First-principles data

With HSE06@PBE, we obtain for NaAuBr2 [R-3m] (at a pressure of 2 GPa) a calculated direct gap E_g,dir of 2.103 eV.
Calculations on HfZr2TiSe8 [P2/m] (biaxial ε_∥ = +1%, (100) plane) with r²SCAN+D3(BJ) yield a length of lattice vector a of 6.106 Å, a lattice parameter b of 3.759 Å, a c of 13.01 Å, a crystallographic density D_x of 5.788 g/cm^3, an average distance from each atom to its closest neighbor of 2.633 Å and a minimum first-shell coordination distance d_min of Zr of 2.670 Å.
With MS2, we obtain for ordered Sn0.125Si0.875 [P-43m] (biaxial ε_∥ = -0.5%, (001) plane) a volume of 21 Å³/atom.
Calculations on an isolated sheet of BiSb3Te6 (biaxial in-plane strain ε = +1%) with PBE+D3(BJ) yield an ionization potential (IP) of 5.2 eV.
With DFT (LDA), we obtain for an isolated sheet of MoSSe (remark: doubtful) a work function φ of 5.3 eV.
Calculations on B5P2As2Sb [I-4m2] with PW91 yield an electron effective mass m* of 0.35 m_e.
Calculations on HfPtGe [F-43m] (in the unit cell of TiPtGe) with DFT (PBEsol) yield a calculated energy band gap of 1.3 eV.
With rev-vdW-DF2, we obtain for ordered Hg0.5Cd0.5Te [Ima2] a formation energy per atom of -0.3 eV per atom.
With PET-MAD-S 1.6 (machine-learned potential), we obtain for CsCl-type CdAg a volume of 19 Å³/atom. When it is measured, the volume is 18.46 Å³/atom (diffraction).
Calculations on O2-lithium cobalt dioxide (biaxial ε_∥ = -0.75%, (0001) plane) with DFT (PBEsol) yield a relative change in the (0001) interplanar spacing of 0.407 %.
Calculations on ordered Sc0.8In0.2N [R-3m] with PET-OMAD-S (machine-learned potential) yield a volume of 11 Å³/atom.
Calculations on HfNbN2 [Imma] (at a pressure of 10 GPa) with DFT (PBE) yield a density of states within about 0.4 eV of the Fermi energy of 0.355 states/eV per atom.
Calculations on Ba2MgBr6 [P-3m1] with AM05 yield an electron effective mass m* of 0.43 m_e.
Calculations on GaAl2B3Sb6 [P3m1] with DFT (r2SCAN) yield a length of lattice vector a of 4.002 Å, a c of 20.30 Å, a crystallographic density D_x of 5.229 g/cm^3 and an average distance from each atom to its closest neighbor of 2.407 Å.
Calculations on yttrium monoaluminate (YAlO3) [R32] (uniaxial ε_[1-100] = +2.4%, ε_⊥ = 0) with DFT (PBE) yield an electron effective mass m* of 0.48 m_e.
Calculations on WAg [Cmmm] with DFT (PBEsol) yield a density of states within about 0.2 eV of the Fermi energy of 0.689 states/eV per atom and an avg. Fermi velocity v_F of 5.634 10⁵ m/s.
With DFT (r2SCAN), we obtain for Ti3MoN2 [Imm2] (biaxial ε_∥ = -3%, (100) plane) a volume of 12 Å³/atom.
Calculations on TaNbW2Se8 [P-6m2] with r²SCAN+rVV10 yield a density of states within about 0.4 eV of the Fermi energy of 0.352 states/eV per atom.
Calculations on Sn2TiSiO8 [Cmm2] with rigid-ion Morse (force field) yield a minimum optical phonon frequency ω_min at the Γ point (imaginary modes negative) of 180.0 1/cm.
Calculations on MnPt6Ni5 [P4/mmm] (+2% biaxial strain in the (001) plane) with DFT (PBE) (remark: doubtful) yield an energy difference ΔE with respect to the unstrained lattice of 6.483 meV atom⁻¹.
Calculations on ordered PbSe0.6Te0.4 [C2/m] with rev-vdW-DF2 yield a volume of 33 Å³/atom.
With DFT (PBE), we obtain for hafnium(IV) silicate (HfSiO4) [R-3m] (biaxial ε_∥ = -0.75%, (0001) plane) a relative change in the (0001) interplanar spacing of 0.895 %.
With PBE+D3(BJ), we obtain for TaAsCl [P-3m1] a crystallographic density D_x of 8.588 g/cm^3, an average distance from each atom to its closest neighbor of 2.596 Å, a length of lattice vector a of 3.135 Å and a c of 26.47 Å.
With DFT (r2SCAN), we obtain for tetragonal Ruddlesden-Popper Sr3Hf2O7 an electron effective mass m* of 0.51 m_e.